Within r2SCAN meta-GGA, LaCrO3 in R-3c (remark: not the ground state) is found to have a ρ of 6.714 g/cm^3, a mean distance to the closest neighbouring atom of 2.067 Å, an a of 5.552 Å, a unit-cell parameter c of 13.28 Å and a mean Cr–neighbor distance (6 nearest neighbors) of 1.983 Å. In experiments on LaCrO3 (R-3c), a = 5.53, c = 13.354 Å (diffraction). In experiments on LaCrO3 (perovskite, Pnma), the density is 6.773 g/cm³ (from unit-cell volume).

MgV2O4 in I4_1/amd was studied in r2SCAN meta-GGA (remark: not the ground state; doubtful: the cell's symmetry or starting geometry may have kept it from a lower structure), where its D(E) averaged from about 0.4 eV below to about 0.4 eV above EF equals 0.513 states/eV per atom.

The neutral point defect V_N (site 6 of 6) in Zr4TiNbN6 in P3m1 (48-atom cell) was studied in HSE06 hybrid DFT, where its D(E) averaged from about 0.4 eV below to about 0.4 eV above EF equals 0.306 states/eV per atom.

Within r2SCAN meta-GGA, Rb4O8I3Cl in Imm2 is found to have a cell volume per atom of 21.4 A^3/atom.

The neutral point defect Sn_Rh in BaRhIrSn2 in P4/nmm (30-atom cell) was studied in rVV10, where its D(E) averaged from about 0.4 eV below to about 0.4 eV above EF equals 0.650 states/eV per atom.

Within DD-r2SCANH, Cs2InCl5 in I4mm is found to have a calculated largest gap near EF of 6.988 eV and a calculated HOMO-LUMO gap of 6.988 eV.

Zr5Sn3P in P63/mcm was studied in SG4, where its D(E) averaged from about 0.4 eV below to about 0.4 eV above EF equals 0.528 states/eV per atom.

Within BEEF-vdW, the point defect Ni_B in wurtzite boron nitride (1 in 36) is found to have a net magnetic moment of the simulation cell (spin only) of 3.001 Bohr magnetons and a largest atomic spin magnetic moment of 1.631 Bohr magnetons.

Within PBEsol+U, the (110) surface of Mg3Gd in Fm-3m (5.1 Å film) (remark: not the ground state) is found to have a calculated VBM–CBM gap of 0.00 eV.

Within r2SCAN meta-GGA, Ge5Si2C9 in Pm is found to have a D(E) averaged from about 0.4 eV below to about 0.4 eV above EF of 0.136 states/eV per atom.

Within DFT (PBEsol), the (10-10) surface of V2Fe3Si in P6_3/mmc (12.0 Å film) (remark: doubtful) is found to have a magnetic moment of 0.67 μB per atom.

The (110) surface of ZrAg2In in Fm-3m (9.5 Å film) was studied in HSE06 hybrid DFT, where its calculated VBM–CBM gap equals 0.00 eV.